Q: What does r²SCAN+U give for NiSc2O4 (P21/c)?
A: The density is 4.57 g/cm³ and the energy above competing phases is 59 meV/atom.

Q: What does r2SCAN give for BeMnF6 (Cc)?
A: The bulk modulus is 22 GPa.

Q: What does r²SCAN+rVV10 give for ZrMoO5 (P-1)?
A: The energy of formation is -2.8 eV/atom.

Q: What does r2SCAN give for LaMn3AlN4 (I41/a)?
A: The calculated least direct gap is 0.64 eV.

Q: What does r²SCAN+U give for BaGa4O7 (Pmn21) (treated as non-magnetic)?
A: The volume is 14 Å³/atom.

Q: What does r2SCAN give for the (210) face of C15 ScNi2 (treated as non-magnetic)?
A: The work function is 3.8 eV.

Task: estimate the r2SCAN result for CaMgZr2N4 (R-3m).
Answer: bulk modulus 182 GPa

Q: What does r²SCAN+rVV10 give for ZrO(CO3) (zirconyl carbonate) (Pbcm)?
A: The calculated least direct gap is 4.68 eV.

Task: estimate the r2SCAN result for Cu2Cd2O5 (Fdd2).
Answer: volume 11 Å³/atom

Q: What does r2SCAN give for ScSi2O6 (P-1) (remark: the magnetic order is undecided)?
A: The largest atomic moment is 0.57 μB, the magnetisation is 0.05 T and the lead of parallel spins over the best other order is 0.0 meV per magnetic atom.

Task: estimate the r2SCAN result for ZrGe7 (R-3m).
Answer: volume 20 Å³/atom

Task: estimate the r2SCAN result for MgFe2Ni3Sb3 (P63mc) (remark: the magnetic order is undecided).
Answer: net moment 0.9 μB/atom

Q: What does r²SCAN+rVV10 give for MoSn3As6 (P21)?
A: The volume is 24 Å³/atom.

Task: estimate the r2SCAN result for ScFe10Co5Be32 (F-43m).
Answer: density 4.64 g/cm³, energy above competing phases 19 meV/atom, cohesive energy 4.30 eV/atom and states at Fermi level 0.34 per eV per atom

Task: estimate the r2SCAN result for Ta3BC2 (Pmmn).
Answer: density 14.29 g/cm³, energy above competing phases 8 meV/atom, cohesive energy 8.29 eV/atom and states at Fermi level 0.24 per eV per atom

Q: What does r²SCAN+U+rVV10 give for Bi2FeO5 (I41/a)?
A: The density is 8.44 g/cm³ and the energy above competing phases is 54 meV/atom.

Task: estimate the r²SCAN+U result for Zn2Ni2O5 (Cmm2).
Answer: density 6.12 g/cm³, energy above competing phases 57 meV/atom and states at Fermi level 0.12 per eV per atom

As measured, Y2O3 (Ia-3) has a volume of 14.90 Å³/atom (295 K, diffraction).
Q: What does r2SCAN give for Y2O3 (yttria) (R-3c)?
A: The volume is 15 Å³/atom.

Q: What does r²SCAN+U give for Mn2FeF6 (P42/mnm)?
A: The volume is 13 Å³/atom.

Task: estimate the r²SCAN+rVV10 result for NbO(SeO3)F (P21/c).
Answer: density 4.24 g/cm³, energy above competing phases -4 meV/atom and cohesive energy 5.21 eV/atom

Task: estimate the r2SCAN result for Sr2HfO3 (Immm).
Answer: shear modulus 63 GPa and Young's modulus 156 GPa

Q: What does r2SCAN give for the (01-18) face of Mn4Rh3Pt (R-3m)?
A: The surface energy is 2.0 J/m2.

Task: estimate the r2SCAN result for Co3Ga (Fm-3m).
Answer: calculated band gap 0.0 eV

Q: What does r²SCAN+U+rVV10 give for Fe3(OH)9·H2O (R3)?
A: The energy of formation is -1.2 eV/atom.

Q: What does r2SCAN give for BaFeAs2 (Imm2)?
A: The energy of formation is -0.8 eV/atom.

Q: What does r²SCAN+rVV10 give for La2CoN2 (I4/mmm) (remark: the magnetic order is undecided)?
A: The net moment is 0.0 μB/atom.

Task: estimate the r²SCAN+U result for MnZrO3 (Pnma).
Answer: shear modulus 83 GPa and Young's modulus 215 GPa

Q: What does HSE06 give for VOF (vanadium(III) oxyfluoride) (P1)?
A: The volume is 11 Å³/atom.

Q: What does r²SCAN+rVV10 give for AlGe5Bi2 (P1)?
A: The volume is 25 Å³/atom.

Q: What does HSE06 give for tetragonal copper manganese arsenide?
A: The calculated band gap is 0.0 eV.

Task: estimate the r2SCAN result for the (0001) face of BiInO3 (bismuth indate) (R3c) (remark: may be polar).
Answer: surface energy 1.2 J/m2

Task: estimate the r2SCAN result for the (110) face of NaBaAlTeO6 (F-43m).
Answer: ionization energy 6.3 eV